MnP-type FeAs (Pnma, #62), under 10 GPa
functional: r2SCAN meta-GGA
remark: doubtful
electronic DOS in a window of about ±0.2 eV centered on the Fermi energy: 0.087 states/eV per atom

VTi3Si8 (Amm2, #38)
functional: DFT-LDA
electronic DOS in a window of about ±0.4 eV centered on the Fermi energy: 0.411 states/eV per atom

In2GaAlN4 (P3m1, #156), ordered P3m1 structure with 40% unlike-atom pairs
functional: GFN1-xTB (tight binding)
volume: 14.9 A^3/atom

hexagonal Li3Sb (P6_3/mmc, #194), under 4.5 GPa
functional: HSE06@PBE
calculated band gap: 0.69 eV
measured: Li3Sb (α, Na3As type, P63/mmc) at ambient pressure: band gap = 1.0 eV (thermal gap, approximate)

B2 MnPd (Pm-3m), +2% uniaxial strain along [001]
functional: r2SCAN meta-GGA
volume: 14.9 A^3/atom
measured: unstrained MnPd (Pm-3m): volume = 15.63 Å³/atom (diffraction)

VO2(R)
functional: DFT (PBE)
net magnetic moment μ: 0.33 μB/atom

MgCdZn2Te4 (Pm), -1.5% biaxial strain in the (001) plane
functional: DFT (PBE)
mh* (harmonic average over directions): 0.231 mₑ
strain energy: 3.375 meV/atom
mean in-plane stress (negative in compression): -1.053 GPa

VMoCo2Si2 (Pmn21), +0.75% biaxial strain in the (001) plane
functional: PET-MAD-S 1.6 (machine-learned potential)
strain energy: 1.727 meV/atom
mean in-plane stress (negative in compression): 3.038 GPa

ReMoTe4, 2D slab
functional: DFT (PBE)
electronic DOS in a window of about ±0.2 eV centered on the Fermi energy: 0.365 states/eV per atom

BaSe3 (P-42_1m, #113), +1.5% axial strain in the [100] direction
functional: PET-OMat-S (machine-learned potential)
strain energy: 0.495 meV/atom
longitudinal stress in uniaxial tension (+) or compression (−): 0.355 GPa

Sn3S4Se2 (P3m1, #156)
functional: rev-vdW-DF2
mass density: 4.918 g/cm3
avg. NN distance rNN: 2.635 Å
a: 3.746 Å
cell length c: 17.85 Å
⟨dNN⟩ (Sn site, 6-fold coordination): 2.645 Å

Ga2AlP3 (I-4m2, #119), +1% axial strain in the [100] direction
functional: PBEsol+D3(BJ)
calculated band gap: 1.41 eV

RuPdNi2Ge4 (Pm)
functional: MACE-MPA-0 (machine-learned potential)
volume: 14.9 A^3/atom

CuAl3 (C2/m), -1.2% uniaxial strain along [100]
functional: r2SCAN meta-GGA
volume: 14.6 A^3/atom

Cu2SeTe (P-6m2, #187), -1.6% axial strain in the [0001] direction
functional: PET-OMAD-S (machine-learned potential)
lowest zone-centre optic mode frequency (negative when imaginary): 92.58 1/cm

HfZrO4 (Pmmn, #59)
functional: DFT (PBE)
formation energy per atom: -3.42 eV atom⁻¹

Pt2GeSi (Pmc2_1, #26), -0.8% axial strain in the [100] direction
functional: PET-MAD-S 1.6 (machine-learned potential)
volume: 15.8 A^3/atom

LiAgCl2 (R-3m, #166), -1% axial strain in the [0001] direction
functional: r2SCAN meta-GGA
a: 3.765 Å
cell length c: 18.75 Å
mass density: 4.019 g/cm3
avg. NN distance rNN: 2.637 Å
shortest center-to-vertex distance in the Ag coordination polyhedron: 2.764 Å
longest Ag–neighbour distance in the first coordination sphere: 2.764 Å

In2S3 (R-3c, #167)
functional: DFT (PBE)
volume: 22.8 A^3/atom
measured: volume = 21.83 Å³/atom (diffraction)

Pt2Co2SiSn3 (Pm, #6)
functional: DFT (PBEsol)
volume: 17.0 A^3/atom

Li4TiO4 (Cmcm, #63), under +2.25% shear between [001] and [010]
functional: DFT (PBEsol)
calculated band gap: 4.66 eV

Na2VSi3O9 (R3, #146)
functional: PBE+U
a: 9.846 Å
cell length c: 14.43 Å

Co2NiSi6 (Immm, #71)
functional: DFT (PBEsol)
longest Si–neighbour distance in the first coordination sphere: 2.691 Å

InAlO3 (R32), +1.6% biaxial strain in the (11-20) plane
functional: MACE-MPA-0 (machine-learned potential)
volume: 11.1 A^3/atom

Sc2AlBN4 (Pm), on the lattice of Ga2AlBN4
functional: DFT (PBE)
remark: doubtful
mh* (harmonic average over directions): 1.476 mₑ

AlInGa2O6 (P-3m1, #164)
functional: GLLB-SC
electron effective mass m*: 0.32 mₑ

LaScS3 (P3m1)
functional: DFT (PBE)
mh* (harmonic average over directions): 0.482 mₑ

Pb2MnCuO4 (P4/mmm, #123)
functional: DFT (PBE)
max. atomic spin moment ms: 3.405 μB

PtPdCo2 (C2/m)
functional: SevenNet-0 (machine-learned potential)
incompressibility: 184 GPa

Mg2OsH6 (Fm-3m, #225), ε_biax = -1% in the (111) plane
functional: DFT (PBEsol)
strain energy: 1.060 meV/atom
mean in-plane stress (negative in compression): -1.907 GPa

rock-salt LiCl (Fm-3m, #225)
functional: PET-MAD-S 1.6 (machine-learned potential)
incompressibility: 35 GPa
measured: bulk modulus = 29.7 GPa (ultrasonic)

Cd2InN (Cmcm, #63), at the lattice parameters of Zn2InN
functional: DFT (PBE)
electronic DOS in a window of about ±0.2 eV centered on the Fermi energy: 0.196 states/eV per atom